Simulation summary

formula & space group & case & theory & remark & result & experimental value \\
\hline
SnSe$_2$ & P4$_2$/mnm & - & DFT-PBEsol & - & D$_{calc}$ 5.578 g/cm3; mean nearest-neighbour distance 2.665 Å; a-axis length 6.429 Å; length of lattice vector c 3.985 Å; average distance from the Se site to its 3 nearest neighbors 2.702 Å & SnSe2 (trigonal, P-3m1): density = 6.01 g/cm³ \\
SnO$_2$ & Fd$\bar{3}$m & - & DFT-r2SCAN & - & atomic volume 28 Å3/atom & SnO2 (P42/mnm): volume = 11.91 Å³/atom (diffraction) \\
Zn$_4$CdMgO$_6$ & P3m1 & - & DFT-PBEsol & - & C$_{13}$ 101.1 GPa; C$_{33}$ 203.0 GPa; C$_{44}$ 27.53 GPa & - \\
Ti$_2$V$_3$Ge$_3$ & P6$_3$/mcm & fixed Hf$_3$Ti$_2$Ge$_3$ cell & DFT-PBE & - & mean density of states in a window of roughly ±0.4 eV centred on E$_F$ 0.969 states/eV per atom; spin polarisation in the vicinity of the Fermi level 14.91 %; largest on-site spin moment 0.952 μ_B & - \\
BaCaZr2O6 & I-42m & - & rigid-ion Morse (force field) & without LO-TO splitting & highest optical phonon frequency at Γ 931 cm⁻¹ & - \\
NbP & I41md & -1.5% biaxial strain in the (110) plane & DFT-PBEsol & without LO-TO splitting & highest optical phonon frequency at Γ 406 cm⁻¹ & unstrained NbP (I41md): highest zone-centre phonon = 391 cm⁻¹ (single crystal, Raman at room temperature) \\
ordered Hf$_{0.4}$Zr$_{0.6}$O$_2$ & R$\bar{3}$m & - & DFT-PBE & - & a-axis length 3.606 Å; length of lattice vector c 44.17 Å; D$_{calc}$ 7.918 g/cm3; mean nearest-neighbour distance 2.200 Å; smallest first-neighbour distance of zirconium 2.211 Å; d$_{max}$ from Zr to its first coordination shell 2.225 Å & - \\
ordered PtGe$_{0.25}$Si$_{0.75}$ & Pm & - & DFT-PBEsol & - & atomic volume 15 Å3/atom & - \\
paraelectric Ta$_2$Bi$_2$SrO$_9$ & I4/mmm & 6 GPa & AM05 & - & conduction-band effective mass 0.40 m₀ & - \\
Zr2CN & P4/mmm & +1.5% uniaxial strain along [100] & vdW-DF-cx & without LO-TO splitting & highest optical phonon frequency at Γ 524 cm⁻¹ & - \\
RuTiSr$_2$O$_6$ & P4/mbm & +2% biaxial strain in (001), no Poisson relaxation & WC & - & computed band-gap energy 0.0 eV & - \\
TiO2 & P3121 & - & GFN1-xTB (tight binding) & - & atomic volume 17 Å3/atom & TiO2 (P42/mnm): volume = 10.41 Å³/atom (diffraction) \\
AlB$_2$ & P6/mmm & - & DFT (LDA) & - & computed band-gap energy 0.0 eV & - \\
Zr2NbV2Re & C2/m & +1.5% biaxial strain in the (010) plane & DFT-PBEsol & - & d$_{max}$ from Re to its first coordination shell 2.666 Å; strain perpendicular to the (010) plane -1.811 % & - \\
RhGe & F$\bar{4}$3m & - & DFT-r2SCAN & - & atomic volume 20 Å3/atom & RhGe (Pnma): volume = 15.01 Å³/atom (diffraction) \\
β-MoSi$_2$ & - & biaxial ε$_∥$ = +1%, (0001) plane & PET-OMat-S (machine-learned potential) & without LO-TO splitting & highest optical phonon frequency at Γ 411 cm⁻¹ & unstrained MoSi2 (I4/mmm): highest zone-centre phonon = 440 cm⁻¹ (Raman scattering) \\
CuSe & F$\bar{4}$3m & - & DFT-PBEsol & - & D$_{calc}$ 5.989 g/cm3; mean nearest-neighbour distance 2.341 Å; a-axis length 5.407 Å; average distance from the Cu site to its 4 nearest neighbors 2.341 Å & CuSe (klockmannite (α), P63/mmc): density = 5.99 g/cm³ \\
NbTiHf$_2$N$_4$ & Cmmm & biaxial ε$_∥$ = +0.5%, (001) plane & DFT-PBEsol & - & atomic volume 11 Å3/atom & - \\
ordered Zr$_{0.2}$Ti$_{0.8}$N & C2/m & uniaxial strain ε = -1% along [010] & DFT-PBEsol & - & atomic volume 10 Å3/atom & - \\
NbGaO$_4$ & P2/m & - & DFT-PBEsol & doubtful: it includes the strain energy of another functional's geometry & formation energy from the elements -2.1 eV atom⁻¹ & - \\
NaCl-type GaP & - & - & RPBE+D3 & - & atomic volume 17 Å3/atom & GaP (F-43m): volume = 20.24 Å³/atom (diffraction) \\
Ru$_3$TaTi$_2$ & P4/mmm & - & RPBE & doubtful & mean density of states in a window of roughly ±0.2 eV centred on E$_F$ 0.522 states/eV per atom & - \\
HfS$_2$ & Pca2$_1$ & - & DFT-PBE & - & computed band-gap energy 1.2 eV & HfS2 (P-3m1): band gap = 2.02 eV (300 K, transmittance and thermoreflectance) \\
WC & Fm$\bar{3}$m & - & DFT-PBE & - & mean density of states in a window of roughly ±0.2 eV centred on E$_F$ 0.540 states/eV per atom; isotropic shear modulus μ (Hill approximation) 167.1 GPa; C$_{12}$ 181.6 GPa; C$_{44}$ 117.1 GPa; isotropic Poisson ratio (VRH) 0.302; polycrystalline longitudinal sound velocity 6.181 km s⁻¹ & WC (P-6m2): shear modulus = 304 GPa (polycrystal, ultrasonic velocities to 14 GPa), longitudinal speed of sound = 7060 m/s (ceramic, hot-pressed armor-grade); WC (hexagonal, P-6m2): Poisson's ratio = 0.22 \\
KBr & Fm-3m & on the lattice of RbBr & DFT-HSE06 & - & computed band-gap energy 5.2 eV & unstrained KBr (Fm-3m): band gap = 7.4 eV \\
RuTaO$_4$ & Cmmm & - & DFT-PBE & doubtful: it includes the strain energy of another functional's geometry & formation energy from the elements -1.9 eV atom⁻¹ & - \\
ordered W$_{0.25}$Mo$_{0.75}$ & P2/m & biaxial ε$_∥$ = +0.75%, (001) plane & SevenNet-l3i5 (machine-learned potential) & - & E$_{strain}$ 1.309 meV atom⁻¹; half-trace of the in-plane stress tensor (compression negative) 1.705 GPa & - \\
ordered Ge$_{0.125}$Si$_{0.875}$ & R3m & uniaxial strain ε = +3% along [0001] & DFT-PBEsol & - & conduction-band effective mass 0.28 m₀ & - \\
HfMoN2 & P-6m2 & - & SCAN & - & mean density of states in a window of roughly ±0.2 eV centred on E$_F$ 0.552 states/eV per atom; mean Fermi velocity ⟨v$_F$⟩ 2.953 10⁵ m/s & - \\
Sn$_2$LaNaO$_6$ & Fm$\bar{3}$m & 5 GPa & SevenNet-0+D3(BJ) (machine-learned potential) & - & atomic volume 13 Å3/atom & - \\
Cd2B2O5 & P-1 & +0.5% biaxial strain in the (010) plane & PBE+D3 & - & computed direct gap E$_g$,dir 2.469 eV & - \\
Au$_7$LaEu & R$\bar{3}$m & - & PBE+U & - & formation energy from the elements -0.5 eV atom⁻¹ & - \\